Computed values

double perovskite MoO6Sr2Zn (No. 87), (001) surface plane | r2SCAN+rVV10 (remark: about 1.2 eV more on a face of like energy) | semi-local DFT ionization potential (IP): 4.45 eV | E_vac − E_CBM (semilocal DFT): 1.97 eV
Nb2O14Ti5 (No. 136) | r²SCAN | average volume per atom: 10.9 Å3/atom
Ni3RuSi2 (No. 26), (010) surface plane, non-spin-polarized | r²SCAN | γ_surf: 2.15 J/m²
Cu4LaZn8 (No. 139) | r²SCAN | density ρ: 7.90 g/cc | energy relative to the most stable decomposition products: 47 meV/atom | E_coh per atom: 2.61 eV/atom | density of states at the Fermi level: 0.43 per eV per atom
AgBi5Nb4O18 (Cm), (010) surface | HSE06, as a correction to r2SCAN+rVV10 (remark: from the mean of two faces 1.7 eV apart) | ionization energy (HSE06): 6.34 eV | HSE06 electron affinity: 2.89 eV
Ge2V2O7 (C2/c) | r2SCAN+U | density ρ: 4.26 g/cc | energy relative to the most stable decomposition products: 58 meV/atom
Er2SbI2 (P-3m1) | r2SCAN+D4 | formation energy from the elements: -1.46 eV/atom
ordered W0.5Mo0.5 (No. 65) | r²SCAN | average energy of a set of vacancies: 3.39 eV
GeLi2O4Zn (No. 7), neutral O vacancy | r²SCAN | net magnetic moment of the vacancy supercell relative to the pristine supercell: 0.00 μB
GaMo3NZn2 (No. 227) | r²SCAN | magnetization M: 0.00 Bohr magnetons per atom
AuZnAl (Fddd), (111) surface | r²SCAN | γ_surf: 1.03 J/m²
As2EuTi (No. 166) | r²SCAN | shear elastic modulus: 50 GPa | modulus of elasticity: 124 GPa
BaZrN2 (P4/nmm) | r2SCANh | formation energy from the elements: -1.54 eV/atom
Cd2SiTe4 (No. 82) | r²SCAN | bulk modulus: 29 GPa
Ag4Cu3 (No. 139), (110) surface plane | the study of adsorption in HSE06 (starting from r2SCAN's structures) | hybrid-DFT (HSE06) adsorption energy for *O: 1.22 eV
AuGaTe (P-3m1), (0001) surface | r²SCAN | ionization energy: 5.68 eV
CaAl2Si2-type As2BaCd2 (No. 164) | r2SCAN+rVV10 | density ρ: 6.25 g/cc | energy relative to the most stable decomposition products: -87 meV/atom | E_coh per atom: 3.00 eV/atom
Rb2GeF6 (P-3m1) | r²SCAN | average volume per atom: 15.6 Å3/atom [expt.: volume 15.61 Å³/atom (diffraction)]
beta-NOTa | r²SCAN | density ρ: 10.95 g/cc | energy relative to the most stable decomposition products: -53 meV/atom | E_coh per atom: 7.37 eV/atom
TiZnAl2 (P4/mmm), (212) surface | r²SCAN | WF: 4.27 eV
HgMn2Ti3 (No. 123), (001) surface plane | r²SCAN (remark: on the Ti side of (001), next to Ti) | dissociative chemisorption energy of H2 with fragments on neighbouring sites at the r²SCAN level: -1.26 eV | E_TS for H2 dissociation in r2SCAN: -0.03 eV
cubic BiLi3, (110) surface plane | r2SCAN+rVV10 | γ_surf: 0.62 J/m²
BaNi3Si2 (P63/mmc), (0001) surface | learned potential, on a structure that it relaxed and DFT didn't | MLIP adsorption energy of CO at the MLIP-relaxed geometry, without DFT relaxation: -1.01 eV
B2Hf3 (No. 127) | r²SCAN | average volume per atom: 14.6 Å3/atom
beta-Si2U | r²SCAN | density ρ: 8.77 g/cc | energy relative to the most stable decomposition products: -31 meV/atom | E_coh per atom: 5.36 eV/atom | density of states at the Fermi level: 0.69 per eV per atom [expt.: density 9.25 g/cm³ (β, hexagonal, X-ray)]
alpha-MnO4S | r2SCAN+U | formation energy of a surface O vacancy: 2.38 eV
MgMnO6Ti2 (No. 146) | HSE | magnetization M: 0.00 Bohr magnetons per atom
Ru4SiV3 (No. 166), (12-38) surface plane | r²SCAN | WF: 4.21 eV
columbite-type O6V2Zn | r2SCAN+U | magnetization M: 0.00 Bohr magnetons per atom
AsLaS (No. 62) | DD-RSH-CAM with spin-orbit coupling | calculated E_gap: 0.53 eV
Al2As2CaO7 (No. 167) | HSE | calculated minimum direct band gap: 5.71 eV | calculated band gap with SOC: 5.57 eV
Ca7MnO48Ru16 (No. 162) | r²SCAN | bulk modulus: 110 GPa